DFT results

formula & symmetry & system & method & result & lab value \\
\hline
HgZn$_{2}$Te$_{3}$ & P3m1 & - & PET-OMat-S (machine-learned potential) & formation enthalpy -0.35 eV per atom & - \\
Zr2CS MAX phase & P63/mmc & at 7.5 GPa & DFT (PBEsol) & cell parameter a 3.342 Å; cell parameter along the c axis 11.98 Å; ρ 6.493 g cm⁻³; average nearest-neighbor distance ⟨d$_{NN}$⟩ 2.368 Å; d$_{min}$(C–first shell) 2.284 Å; distance from carbon to the furthest atom in its first coordination sphere 2.284 Å & Zr2CS (P63/mmc) at ambient pressure: a = 3.41, c = 12.148 Å (powder XRD), density 6.2 g/cm³ \\
spinel CuGa2O4 & Fd-3m & - & DFT (PBE) & formation enthalpy -1.39 eV per atom & formation enthalpy -1228 kJ/mol, or -1.8182 eV/atom (298 K) \\
Cs$_{4}$AlNbBr$_{12}$ & R$\bar{3}$m & - & HSE06@PBE & theoretical energy gap 1.73 eV & - \\
alpha-Hg$_{3}$S$_{2}$Cl$_{2}$ & - & - & AM05 & theoretical energy gap 2.05 eV & band gap 2.56 eV (indirect) \\
Co & Fm-3m & - & DFT (LDA) & transverse sound velocity v$_{t}$ of the polycrystalline aggregate 3.617 km s⁻¹; Debye temperature from elastic constants 557.0 K & Debye temperature 410 K (cubic); Co (hcp, P63/mmc): transverse speed of sound 3037 m/s (polycrystal) \\
ZnSnO$_{2}$ & I4mm & - & PBEsol+D3(BJ) & effective mass of electrons 0.24 m_0 & - \\
ZrCuSi2 & P4/nmm & -1% biaxial strain in the (001) plane & DFT (PBE) & strain along the (001) plane normal 1.018 % & - \\
NiFe & R$\bar{3}$m & - & DFT (PBEsol) & formation enthalpy 0.01 eV per atom & - \\
SnPtS$_{4}$ & P$\bar{3}$m1 & - & r2SCAN+rVV10 & average volume per atom 21.0 Å3/atom & - \\
ordered InP$_{0.5}$As$_{0.5}$ & P$\bar{4}$m2 & - & optB88-vdW & average volume per atom 28.3 Å3/atom & - \\
Ca2OF2 & Cmmm & - & DFT (r2SCAN) & effective mass of electrons 0.63 m_0 & - \\